First-principles data

Formula & Symmetry & Method & Volume [Å³ per atom] & measured \\
\hline
LiNdOS & P4/nmm & PBE & 17.2 & - \\
NaAcTl$_{2}$ & Fm$\bar{3}$m & r²SCAN+rVV10 & 30.6 & - \\
KB$_{2}$F$_{7}$ & P2$_{1}$/c & r2SCAN & 15.1 & - \\
Ba$_{2}$LuBiO$_{6}$ & Fm$\bar{3}$m & PBE & 16.0 & - \\
TlBi$_{2}$BS$_{5}$ & P2$_{1}$/m & r²SCAN+rVV10 & 23.8 & - \\
Ca(OH)$_{2}$ & Cm & r²SCAN+D3 & 9.6 & Ca(OH)2 (P-3m1): volume 10.96 Å³/atom (diffraction) \\
Ta4ZnB4 & Immm & PBE & 11.7 & - \\
NaSrP & P$\bar{6}$2m & r²SCAN+rVV10 & 25.1 & - \\
ThScSb & P4/nmm & r²SCAN+rVV10 & 27.0 & - \\
KMgVO$_{4}$ & I$\bar{4}$ & r2SCAN & 17.3 & - \\
NbReO$_{6}$ & R3 & r²SCAN+U & 13.7 & - \\
KVTe$_{2}$ & P2$_{1}$/m & PBE & 29.6 & - \\
WIr & Cmcm & PBE & 15.5 & WIr (Pmma): volume 14.78 Å³/atom (diffraction) \\
ZnMn$_{2}$O$_{3}$ & P$\bar{3}$m1 & r2SCAN & 10.4 & - \\
Cs3Rb & R-3m & r²SCAN+rVV10 & 111.3 & - \\
LuBe$_{2}$ & Fd$\bar{3}$m & r2SCAN & 14.1 & - \\